Computed values

Calculations on ZrO2 (space group P4_2/nmc) (under biaxial strain of -4.5% in the (100) plane, other dimensions fixed) with RPBE yield an effective mass of electrons of 0.78 m_0.

Calculations on ZrTi3Nb2N6 (space group P4/mmm) with PET-MAD-S 1.6 (machine-learned potential) yield a mean atomic volume of 10.5 Å³/atom.

Experimentally, KN3 (I4/mcm) has a volume of 16.62 Å³/atom (diffraction). Calculations on KN3 (space group P4/mmm) with DFT (PBEsol) yield a mean atomic volume of 17.1 Å³/atom.

Calculations on In6Se5S (space group Cm) with PET-OMat-S+D3(BJ) (machine-learned potential) yield a mean atomic volume of 28.8 Å³/atom.

With DFT (PBEsol), we obtain for MnVCS (space group P3m1) (-1.2% biaxial strain in the (0001) plane) a mean atomic volume of 10.3 Å³/atom.

With PET-OMat-S (machine-learned potential), we obtain for ordered Sn0.1Ge0.7Si0.2 (space group R3m) a bulk modulus B of 57 GPa.

Calculations on NaGdGa6 (space group P4/mmm) (-4.5% biaxial strain in the (110) plane) with CHGNet 0.3.0 (machine-learned potential) yield an E(ε) − E(0) of 8.694 meV atom⁻¹ and a mean in-plane stress σ_∥ (positive = tensile) of -1.742 GPa.

In experiments on MgTiO3 (R-3), the volume is 10.25 Å³/atom (diffraction). Calculations on MgTiO3 (space group Imma) with CHGNet 0.3.0 (machine-learned potential) yield a mean atomic volume of 10.4 Å³/atom.

Calculations on CaVO2Se (space group Amm2) with DFT (PBE) yield an E_form of -1.95 eV/atom.

Calculations on InVTe4 (space group P-6m2) (spin polarisation off) with LDA (VWN) (remark: doubtful: it includes the strain energy of another functional's geometry) yield an energy relative to the ferromagnetically initialized configuration of -70.85 meV per V atom.

With DFT-LDA, we obtain for Sc3In2AlN6 (space group C2/m) (under biaxial strain of +3% in the (001) plane, other dimensions fixed) a computed E_g (direct) of 1.726 eV.

With DFT (PBEsol), we obtain for Ga2Al2SbAs3 (space group Amm2) a mass density of 4.624 g/cm^3, a mean nearest-neighbour (NN) spacing of 2.479 Å, a unit-cell parameter a of 4.092 Å, a unit cell dimension b of 8.192 Å, a c of 11.57 Å and an average Sb-site bond length (4 nearest neighbors) of 2.589 Å.

With SCAN, we obtain for Al2NP (space group P3m1) (+1.2% biaxial strain in the (10-10) plane) an E(ε) − E(0) of 3.357 meV atom⁻¹ and a mean in-plane stress σ_∥ (positive = tensile) of 3.068 GPa.

With DFT-LDA, we obtain for Fe2PBr (space group R-3m) (remark: doubtful) a density of electronic states g(E) within roughly 0.2 eV on either side of the Fermi level of 0.616 states/eV per atom and a spin polarisation in the vicinity of the Fermi level of -63.62 %.

Calculations on TiVO4 (space group I-4m2) (relaxed from F222) with DFT (PBEsol) yield a density of electronic states g(E) within roughly 0.4 eV on either side of the Fermi level of 0.446 states/eV per atom, a spin polarisation in the vicinity of the Fermi level of 83.77 %, a maximum local spin moment of 0.714 μ_B and a relative energy vs. the Pmc21 polymorph of -11.93 meV atom⁻¹.

Calculations on B2 NiAl (space group Pm-3m) (+1.6% biaxial strain in the (111) plane) with EAM (force field) (remark: without LO-TO splitting) yield a top zone-centre optical mode of 329 cm⁻¹.